Calculated properties

C10H8Cl2CuI2N2 in P-1, uniaxial [100] strain of +1%; HSE06+D3(BJ) (remark: doubtful); hole mass (harmonic mean over directions) 1.576 m_e
KNaTlPO4 in I-4; HSE06 hybrid DFT; electron effective mass 0.80 m_e
Ta3N5 in Cmcm, +0.5% isotropic strain within the (100) plane; r2SCAN meta-GGA; volume 13 Å³/atom [lab value: unstrained Ta3N5 (Cmcm): volume = 12.82 Å³/atom (diffraction)]
Ir4HgTl3 in P4/mmm; SCAN+rVV10 (remark: doubtful); density of states within about 0.2 eV of the Fermi level 0.482 states/eV per atom